First-principles data

We ran GGA-PBE on CoFeB2 (P2_1/m, no. 11) (-1.5% uniaxial strain parallel to [010]) and found that its mean atomic volume is 7.8 Å3/atom.
We ran GGA-PBEsol on PbKAs (P4_2/mmc, no. 131) and found that its mean atomic volume is 34.5 Å3/atom.
When LaFeSi (P4/nmm) (-4.5% uniaxial strain along [001]) is calculated with SevenNet-0 (machine-learned potential), the mean atomic volume is 19.7 Å3/atom.
We ran GGA-PBE on Ta (Im-3m, no. 229) and found that its mean atomic volume is 18.3 Å3/atom. As measured, it has a volume of 18.01 Å³/atom (diffraction).
We ran GGA-PBEsol on In2GaAlO6 (Cm) and found that its mean atomic volume is 12.1 Å3/atom.
When CsCl-type InPd is calculated with GGA-PBE, the mean atomic volume is 18.0 Å3/atom.
When 1T-PtSe2 (P-3m1) (+1.6% biaxial strain in the (0001) plane) is calculated with PBE+D3(BJ), the mean atomic volume is 20.0 Å3/atom. Experimentally, unstrained PtSe2 (P-3m1) has a volume of 20.18 Å³/atom (diffraction).
When PbCdSe2 (P3m1) is calculated with LDA, the mean atomic volume is 31.4 Å3/atom.
We ran PBE+D3(BJ) on TaAsI (P-6m2, no. 187) and found that its mean atomic volume is 22.8 Å3/atom.
When SbTaCl8 (Cmmm) (at 2 GPa) is calculated with PBE+D3(BJ), the mean atomic volume is 24.6 Å3/atom.
When Sn3Pb4Se7 (R-3m, no. 166) ((0001)-plane biaxial strain: +2%) is calculated with LDA, the mean atomic volume is 27.2 Å3/atom.
When HfWMo2N4 (P2/m) (+0.5% biaxial strain in the (100) plane) is calculated with SevenNet-l3i5 (machine-learned potential), the mean atomic volume is 10.6 Å3/atom.
When CoFe2Mn (Pmmm, no. 47) (-1.5% uniaxial strain parallel to [100]) is calculated with GGA-PBEsol, the mean atomic volume is 10.9 Å3/atom.
When Sn8AuPd (C222, no. 21) ((001)-plane biaxial strain: -1.5%) is calculated with r²SCAN, the mean atomic volume is 24.3 Å3/atom.
We ran GGA-PBE on tetragonal BaTiO3 (P4mm) (-3.6% biaxial strain in the (001) plane) and found that its mean atomic volume is 14.0 Å3/atom. As measured, unstrained BaTiO3 (P4mm) has a volume of 12.81 Å³/atom (298 K, diffraction).
We ran PET-OMAD-S (machine-learned potential) on Al3GaSc4N8 (Pm, no. 6) and found that its mean atomic volume is 10.0 Å3/atom.